Calculated properties

Compound  Space group  System  lab value  Functional  Remark  Result
fluorite-type PtAl2  Fm-3m, No. 225  (001) plane strained biaxially by -1%  -  PBEsol+SOC  -  density of states within about 0.2 eV of the Fermi energy 0.392 states/eV per atom; average Fermi velocity 9.401 10⁵ m/s
stannite-type Cu2MnSnS4  -  -  -  MACE-MPA-0 (machine-learned potential)  -  volume 20.6 A^3/atom
PbZnSe2  P3m1, No. 156  -  -  DFT-PBEsol  -  volume 28.9 A^3/atom
NiCuAl2  Cm, No. 8  -  -  DFT-PBE  -  density of states within about 0.2 eV of the Fermi energy 0.236 states/eV per atom; average Fermi velocity 8.147 10⁵ m/s; direction-averaged Drude plasma frequency 6.056 eV; orientation-averaged ρλ product 12.32 10⁻¹⁶ Ω m²
Sr6Co3NiO12  P1, No. 1  -  -  DFT-r2SCAN  -  magnetization M 0.32 Bohr magnetons per atom
BaCaSn2O6  Pm  -  -  RPBE  -  electron effective mass 0.20 mₑ
ordered Sn0.5Ge0.5Se0.5Te0.5  Pmn21, No. 31  -  -  HSE06@PBE  -  computed bandgap 0.63 eV
zinc-blende AlAs  F-43m  +1.5% uniaxial strain along [111], other dimensions held  unstrained AlAs (F-43m): electron mass 0.71 m_e (density-of-states, X minimum)  DFT-PBE  -  electron effective mass 0.33 mₑ
Ti2Ga  P63/mmc, No. 194  -  -  DFT-r2SCAN  -  density of states within about 0.2 eV of the Fermi energy 1.081 states/eV per atom
BiInSe3  -  two-dimensional structure, under an in-plane biaxial strain of -1.6%  -  CHGNet 0.3.0 (machine-learned potential)  -  strain energy 1.149 meV per atom; average in-plane stress (tensile positive) -0.439 N/m
ordered Hf0.25Ti0.75  Imm2, No. 44  uniaxially strained by +2.4% along [100]  -  DFT-PBEsol  -  longest center-to-vertex distance in the Ti coordination polyhedron 3.063 Å; average lateral strain -0.899 %
HgBr  I4/mmm, No. 139  uniaxially strained by +1.6% along [100]  unstrained HgBr (I4/mmm): volume 30.00 Å³/atom (diffraction)  rev-vdW-DF2  -  volume 30.6 A^3/atom
HgZnS2  P3m1  at 6 GPa  -  SevenNet-l3i5+D3(BJ) (machine-learned potential)  -  volume 20.9 A^3/atom
ZrTa  Cmmm, No. 65  -  -  RPBE  -  volume 20.6 A^3/atom
Ni6In2BiSb  Pmm2, No. 25  (100) plane strained biaxially by -1%  -  PET-OMat-S (machine-learned potential)  -  volume 16.1 A^3/atom
B-Nb2O5  C2/c, No. 15  -  volume 11.91 Å³/atom (diffraction)  DFT-PBEsol  -  volume 12.0 A^3/atom
ordered Hf0.5Zr0.5Si0.5Ge0.5O4  I-4m2, No. 119  -  -  DFT-PBE  -  lattice parameter a 6.702 Å; length of lattice vector c 6.161 Å; crystallographic density Dx 5.981 g/cm³; mean NN distance 1.774 Å; shortest center-to-vertex distance in the O coordination polyhedron 1.649 Å; longest center-to-vertex distance in the O coordination polyhedron 1.753 Å
ordered Cd0.5Zn0.5S  P3m1, No. 156  -  -  DFT-PBE  -  lattice parameter a 4.008 Å; length of lattice vector c 6.630 Å; crystallographic density Dx 4.355 g/cm³; mean NN distance 2.412 Å
Ru2PtAg  P3m1, No. 156  -  -  DFT-r2SCAN  -  volume 14.9 A^3/atom
ordered NiGe0.25Si0.75  P21, No. 4  (001) plane strained biaxially by -3%  -  DFT-PBE  -  density of states within about 0.4 eV of the Fermi energy 0.295 states/eV per atom; strain energy 10.09 meV per atom; mean in-plane normal stress in the tension-positive convention -3.639 GPa
HfVS4  P-6m2  on the lattice of MoVS4  -  WC  -  density of states within about 0.2 eV of the Fermi energy 0.566 states/eV per atom
Sr2HfRuO6  C2/m, No. 12  -  -  MACE-MPA-0 (machine-learned potential)  -  Hill-averaged shear modulus GH 53.43 GPa; E_Hill 143.9 GPa
NbMoS4  P-6m2  -  -  PET-OMAD-S (machine-learned potential)  doubtful: it includes the strain energy of another functional's geometry  formation energy -1.04 eV per atom
rutile TiO2  -  (001) plane strained biaxially by +2.4%  unstrained TiO2 (rutile, P42/mnm): a = 4.599, c = 2.96 Å (single crystal), density 4.25 g/cm³  DFT-PBEsol  -  lattice parameter a 4.705 Å; length of lattice vector c 2.902 Å; crystallographic density Dx 4.130 g/cm³; mean NN distance 1.943 Å; shortest center-to-vertex distance in the Ti coordination polyhedron 1.943 Å; longest center-to-vertex distance in the Ti coordination polyhedron 2.035 Å
SrCaNCl  R3m, No. 160  -  -  DFT-PBEsol  without LO-TO splitting  highest optical phonon frequency at Γ 417 cm^-1
Li2NiIn  F-43m, No. 216  (111) plane strained biaxially by -2.4%  -  DFT-PBEsol  -  density of states within about 0.2 eV of the Fermi energy 0.446 states/eV per atom; average Fermi velocity 6.981 10⁵ m/s; strain energy 8.095 meV per atom; mean in-plane normal stress in the tension-positive convention -3.683 GPa
FeNiF4  Cmmm, No. 65  -  -  revPBE  -  maximum site-projected spin moment 3.776 μB
ZrW2TiSi4  Pmm2  -0.5% biaxial strain in the (100) plane  -  DFT (LDA)  -  density of states within about 0.2 eV of the Fermi energy 0.431 states/eV per atom; strain energy 0.884 meV per atom; mean in-plane normal stress in the tension-positive convention -1.754 GPa
ordered MgGe0.5Si0.5N2  Pc, No. 7  -  -  DFT-PBEsol  -  computed smallest direct gap 3.629 eV
wurtzite GaAs  -  -  GaAs (phase not stated): band gap 1.42 eV (approximate, undoped)  PBE+D3(BJ)  -  computed bandgap 0.30 eV
Li2Mn3AlO8  P2/c, No. 13  -  -  PBE+U  -  magnetization M 0.71 Bohr magnetons per atom
Lu2Sc2Si3  P-6m2, No. 187  -  -  SCAN  -  computed bandgap 0.00 eV